Computed values

tetragonal BeGeAs₂ in I4̄2d, tetragonal was studied in DD-RSH-CAM with spin-orbit coupling, where its calculated difference between the lowest direct and fundamental band gaps (E_dir − Eg) in DD-RSH-CAM equals 0.37 eV.

rhombohedral Ca₆La₆ScGa₁₂Hf₆SbO₄₈ in R3̄, rhombohedral was studied in r2SCANh, where its formation energy from the elements equals -3.1 eV atom⁻¹.

monoclinic NO₂F in Cc, monoclinic was studied in the Bethe-Salpeter equation for an X-ray absorption spectrum (on r2SCAN's bands), where its BSE absorption cross-section at the first F K-edge peak equals 4.07 Mb.

A15 Mo₃Ir(221) was studied in PBEsol, where its E_vac − EF equals 4.4 eV.

tetragonal YNi₂InO₇ (yttrium nickel indium oxide) in P4₁22, tetragonal was studied in r2SCAN+U, where its bulk modulus K equals 216 GPa.

Within r2SCAN, monoclinic CuNb₃O₈ (copper niobium oxide) in P2₁/c, monoclinic is found to have a calculated density of 5.63 g/cc, a ΔE vs. competing phases of 18 meV per atom and a cohesive energy (E_coh) of 6.40 eV atom⁻¹.

Within r2SCAN, monoclinic In₃Se₂S₂ in C2/m, monoclinic is found to have a G of 29 GPa and a Young's modulus (Y) of 73 GPa.

Within a Pourbaix diagram (r2SCAN, with tabulated energies of ions and oxides), tetragonal Ca₃YO₄ (calcium yttrium oxide) in I4/mmm, tetragonal (pH: 7) is found to have an energy above the Pourbaix hull at pH = 7 and E = 1.23 V of 1.07 eV atom⁻¹, a dissolved plus gaseous atom fraction on an O- and H-free basis (pH = 7, E = 1.23 V) of 100 % and a volume ratio of oxygen-containing solid products to the parent phase at pH 7 and 1.23 V of 0.0.

monoclinic MgTiNb₂O₈ (magnesium titanium niobium oxide) in P2, monoclinic (no spin) was studied in r2SCAN, where its bulk modulus K equals 177 GPa.

Pt2TiO6 in Pmn21 was studied in r2SCAN+U, where its calculated density equals 9.24 g/cc and its ΔE vs. competing phases equals 15 meV per atom.

Within r2SCAN, rhombohedral LaCoO₃(123̄2) (no spin) is found to have a specific surface energy of 1.7 J m⁻².

Within r2SCAN, CaScZnGaAs2O2 in R3m is found to have a calculated density of 4.76 g/cc, a ΔE vs. competing phases of 214 meV per atom and a cohesive energy (E_coh) of 4.50 eV atom⁻¹.

Within r2SCAN, the (101̄0) facet of hexagonal FeAl₃N₄ (iron aluminum nitride) in P6₃mc, hexagonal is found to have a specific surface energy of 2.0 J m⁻².

hexagonal NiFe₂GaTe₂ (nickel iron gallium telluride) in P6₃/mmc, hexagonal (double counting: fixed, bands: r2scan, kelvin: 600, wavelength: 5000) was studied in r2SCAN+DMFT at 600 K with no U on the anions and a fixed double counting, where its band gap in the paramagnetic state (DMFT optics) equals 0.0 eV, its R(5000 nm) from DMFT equals 77 %, its α(5000 nm) from DMFT equals 21.1 per μm, its optical spectral weight ratio SW_DMFT/SW_band (0.5 eV cutoff) equals 68 %, its flat-surface solar absorptivity calculated by DMFT equals 53 % and its light transmittance τv (metal film, thickness 10 nm, DMFT) equals 38 %.

tetragonal PtTi₃O₈ (platinum titanium oxide) in P4̄2₁m, tetragonal (temperature: 300) was studied in Boltzmann equation in r2SCAN+U, where its directionally averaged κL at 300 K (BTE, r2SCAN+U) equals 6.92 W/m·K, its lowest directional κL at 300 K (r²SCAN+U) equals 3.60 W/m·K, its κL,max/κL,min (r2SCAN+U, 300 K) equals 2.4, its mean fractional phonon linewidth ⟨Γ/ω⟩ at T = 300 K from r²SCAN+U equals 3.2 % and its relative contribution of phonon coherences to the lattice thermal conductivity at 300 K (BTE, r2SCAN+U) equals 12.74 %.

In the lab, Al2O3 (R-3c) shows a mean surface energy of 1 J/m² (from equilibrium with liquid nickel, sessile drop). The (01-15) surface of alpha-Al2O3 in R-3c was studied in r2SCAN, where its specific surface energy equals 2.3 J m⁻².

monoclinic GaAlF₄ (gallium aluminum fluoride) in Cc, monoclinic was studied in r2SCAN, where its net magnetization equals 0.0 Bohr magnetons per atom.

Within r2SCAN, the (114) surface of Fe3Pt in Immm is found to have an E_vac − EF of 4.4 eV.

trigonal MgZnAsBr in P3̄m1, trigonal was studied in r2SCAN, where its net magnetization equals 0.0 Bohr magnetons per atom.

Within PBEsol, zinc-blende RuC is found to have a bulk modulus K of 283 GPa.

Li2Sc3Mg2Ni4Zn3Sb7 in I-4m2 was studied in HSE06, where its calculated density equals 5.99 g/cc and its ΔE vs. competing phases equals 23 meV per atom.

orthorhombic Sr₄CrTiV₂O₁₂ in Cmmm, orthorhombic was studied in r2SCAN+U, with HSE06's ε∞, where its highest zone-centre vibrational frequency including the LO shift equals 830 cm-1 and its highest principal index of refraction equals 2.44.

monoclinic AgSn₂As₃ (silver tin arsenide) in Cc, monoclinic was studied in r2SCAN+rVV10, with independent particles, where its k_film(193 nm) equals 2.19, its thin-film refractive index (n) at λ = 193 nm equals 1.24 and its thickness for OD 3 at 193 nm equals 51 nm.

LaAlF6 in R-3m was studied in r2SCAN0, where its formation energy from the elements equals -4.3 eV atom⁻¹.

When Sb2Te3 (R-3m) is measured, the shear modulus is 18 GPa (polycrystal, 300 K, resonant ultrasound) and the Young's modulus is 45 GPa (polycrystal, 300 K, resonant ultrasound). orthorhombic Sb₂Te₃ in Pnma, orthorhombic was studied in r2SCAN+rVV10, where its G equals 10 GPa and its Young's modulus (Y) equals 28 GPa.

When TiH2 (phase not stated) is measured, the density is 3.78 g/cm³ (298 K, approximate value). Within vdW-DF3-opt2, TiH2 in R-3m is found to have a calculated density of 3.89 g/cc and a DOS at the Fermi level of 0.493 per eV per atom.

monoclinic Cs₂BaPbF₆ (cesium barium lead fluoride) in P2₁/c, monoclinic was studied in r2SCAN, where its net magnetization equals 0.0 Bohr magnetons per atom.

Within r2SCAN, cubic Ti-Mo-Zn compound Ti₂MoZn in Fm3̄m, cubic is found to have a formation energy from the elements of -0.2 eV atom⁻¹.

rhombohedral Bi₂TeS₂ in R3m, rhombohedral was studied in strained cells' stresses (r2SCAN+rVV10), where its input longitudinal modulus for the AMSET calculation equals 62 GPa.

Within rev-vdW-DF2, monoclinic Na₈Pd₄TeS₇ in Cm, monoclinic is found to have a calculated density of 3.73 g/cc and a ΔE vs. competing phases of 30 meV per atom.

Within HSE06, Li2MgNb4O8 in R-3m is found to have a calculated Eg (direct) of 2.50 eV, a calculated density of 5.63 g/cc and a ΔE vs. competing phases of 35 meV per atom.

Ca3In2Si3O12 in Ia-3d was studied in r2SCAN, where its net magnetization equals 0.0 Bohr magnetons per atom.